Computed values

HSE06@PBE run on trigonal GaAlN2 in P3m1, -1.5% uniaxial strain along [1-100] finished: theoretical band-gap energy = 4.18 eV
PET-OMAD-S (machine-learned potential) run on NaYBi6 in P4/mmm, at 4.5 GPa finished: mean atomic volume = 27.0 A^3/atom
SCAN run on monoclinic Sn3GeO8 in P2/m (remark: doubtful: it includes the strain energy of another functional's geometry) finished: ΔEf = -1.83 eV atom⁻¹
r²SCAN run on B2 YRh in Pm-3m finished: mean atomic volume = 19.9 A^3/atom; vs lab value: volume = 19.77 Å³/atom (diffraction)
GGA-PBEsol run on orthorhombic Cs4GaVAs4 in I222, -2.4% biaxial strain in the (010) plane finished: net magnetization = 0.00 μB/atom
EAM (force field) run on FeCo2Pt in P2/m, +3.38% shear strain between [010] and [100] finished: strain-induced change in total energy = 2.954 meV atom⁻¹, shearing stress = 2.367 GPa
GGA-PBEsol run on AgGeAs in P42/mmc (remark: without LO-TO splitting) finished: top zone-centre optical mode = 281 cm^-1
PET-OMat-S (machine-learned potential) run on TiReS2Te2 in P-6m2 (remark: doubtful: it includes the strain energy of another functional's geometry) finished: ΔEf = -0.49 eV atom⁻¹
GGA-PBE run on monoclinic Pt2Ru2GeSi3 in Pm, -1.5% biaxial strain in the (001) plane finished: mean atomic volume = 14.5 A^3/atom
GGA-PBEsol run on trigonal SnCSi2O8 in P3m1, at 6 GPa finished: mean atomic volume = 16.8 A^3/atom
PET-OMat-S (machine-learned potential) run on Ge3Si3N8 in R3, +2% biaxial strain in the (10-10) plane finished: mean atomic volume = 11.0 A^3/atom
GGA-PBEsol run on chalcopyrite magnesium silicon phosphide, -1.6% uniaxial strain along [001] finished: mean atomic volume = 20.6 A^3/atom; vs lab value: unstrained MgSiP2 (I-42d): volume = 20.65 Å³/atom (diffraction)
GFN1-xTB (tight binding) run on orthorhombic Nb2WMoSe8 in Pmm2, +1% biaxial strain in the (010) plane finished: mean atomic volume = 18.9 A^3/atom
GGA-PBEsol run on orthorhombic CSi7 in Pmm2, at 2 GPa finished: lattice parameter a = 3.595 Å, unit cell dimension b = 7.307 Å, c-axis lattice parameter = 5.119 Å, volumetric mass density = 2.576 g/cc, average nearest-neighbor distance ⟨dNN⟩ = 2.118 Å, ⟨dNN⟩ (C site, 4-fold coordination) = 1.977 Å
LDA run on trigonal VSnS4 in P3m1, -2.25% biaxial strain in the (0001) plane finished: largest on-site spin moment = 1.221 μB
LDA run on orthorhombic Be2SnSiN4 in Ama2 finished: volumetric mass density = 4.866 g/cc, average nearest-neighbor distance ⟨dNN⟩ = 1.769 Å, lattice parameter a = 5.941 Å, unit cell dimension b = 5.982 Å, c-axis lattice parameter = 8.483 Å